EuAu5 (P6/mmm): theory against experiment

Volume. Calculations give 21.01 Å³/atom with DFT (r2SCAN), 21.76 Å³/atom with MACE-MPA-0 (machine-learned potential), 20.28 Å³/atom with DFT (PBEsol) and 21.55 Å³/atom with DFT (PBE). Experiment gives 20.53 Å³/atom (diffraction).

Lattice constant a. Calculations give 5.524 Å with DFT (PBEsol). In the lab it is 5.576 Å (diffraction).

Net moment. Calculations give 1.159 μB/atom with DFT (PBEsol), 1.165 μB/atom with DFT (PBE) and 1.178 μB/atom with DFT (r2SCAN). Measurements give 1.17 μB/atom (at 2 K, by magnetisation measurements, on a single crystal) and 1.167 μB (saturation moment per atom, single crystal, 2 K, saturation magnetisation).

Band gap. Calculations give 0.00 eV with DFT (PBE), 0.00 eV with DFT (PBEsol) and 0.00 eV with DFT (r2SCAN). Measurements give 0 eV (metallic, no gap).

Lattice constant c. Calculations give 4.609 Å with DFT (PBEsol). Experiment gives 4.575 Å (diffraction).